Computed values

Compound & Symmetry & Case & Theory & Remark & Volume [A^3/atom] & measured \\
\hline
GaCuAu$_4$ & Cmmm, no. 65 & - & r²SCAN & - & 16.1 & - \\
Bi$_3$Cs$_3$Te$_2$SSe$_3$ & Cm, no. 8 & - & r²SCAN & - & 36.1 & - \\
Mg$_2$CaP$_2$O$_8$ & R$\bar{3}$, no. 148 & - & GGA-PBEsol & - & 10.6 & - \\
lanthanum indate (LaInO$_3$) & P6$_3$/mmc, no. 194 & under biaxial strain of +1.2% in the (0001) plane & GGA-PBEsol & - & 15.6 & unstrained LaInO3 (Pnma): volume 13.97 Å³/atom (295 K, diffraction) \\
Ti2TaW5 & C2/m & +1.5% biaxial strain in the (001) plane & PET-OMAD-S (machine-learned potential) & - & 16.0 & - \\
Al$_2$In$_2$AsP$_3$ & P3m1, no. 156 & - & r²SCAN & - & 23.6 & - \\
fluorite-type iron disilicide & - & under biaxial strain of -1% in the (111) plane & GGA-PBEsol & - & 12.8 & unstrained FeSi2 (P4/mmm): volume 12.47 Å³/atom (diffraction) \\
Ba2Cu2SSe2 & C2/m & - & vdW-DF-cx & - & 23.6 & - \\
Hg3NI3 & Pm & - & GGA-PBEsol & - & 30.2 & - \\
GaIn$_5$As$_2$Sb$_4$ & C2, no. 5 & under biaxial strain of +4.5% in the (001) plane & r²SCAN & - & 33.5 & - \\
ZnPdRhCd & F$\bar{4}$3m, no. 216 & - & GGA-PBEsol & - & 14.9 & - \\
Zn$_3$Cd$_3$SeTe$_5$ & P3m1, no. 156 & +1% uniaxial strain parallel to [0001] & r²SCAN & - & 31.0 & - \\
Ti3Cd & P63/mmc & - & DFT-LDA & - & 16.6 & - \\
Zr3Au & P4/mmm & - & HSE & - & 21.5 & Zr3Au (Pm-3n): volume 20.64 Å³/atom (diffraction) \\
TlSe-type GaInTe$_2$ & I4/mcm, no. 140 & pressure: 2 GPa & MACE-MPA-0 (machine-learned potential) & - & 29.3 & - \\
Zn$_2$CdMgTe$_3$Se & Cm, no. 8 & - & GGA-PBEsol & - & 29.1 & - \\
TaAlPb$_2$O$_6$ & Fm$\bar{3}$m, no. 225 & - & GGA-PBEsol & - & 12.0 & - \\
Ge$_4$SSe$_3$ & R$\bar{3}$m, no. 166 & - & r²SCAN & - & 21.5 & - \\
MgBaAsBr & P4/nmm, no. 129 & under biaxial strain of +2% in the (110) plane & DFT-LDA & - & 28.1 & - \\
Zn$_2$AuErY$_2$ & P$\bar{3}$m1, no. 164 & - & HSE & doubtful & 22.9 & - \\
SnAl$_5$ & Cmmm, no. 65 & - & DFT-LDA & - & 17.6 & - \\
Pd4GeSi & P4/mmm & - & MS0 & - & 15.6 & - \\
ZnMgS$_2$ & R3m, no. 160 & under biaxial strain of -3% in the (0001) plane & PBEsol+D3(BJ) & - & 19.9 & - \\
Au$_2$TaZr$_5$ & P$\bar{4}$m2, no. 115 & - & PET-OMat-S (machine-learned potential) & - & 20.6 & - \\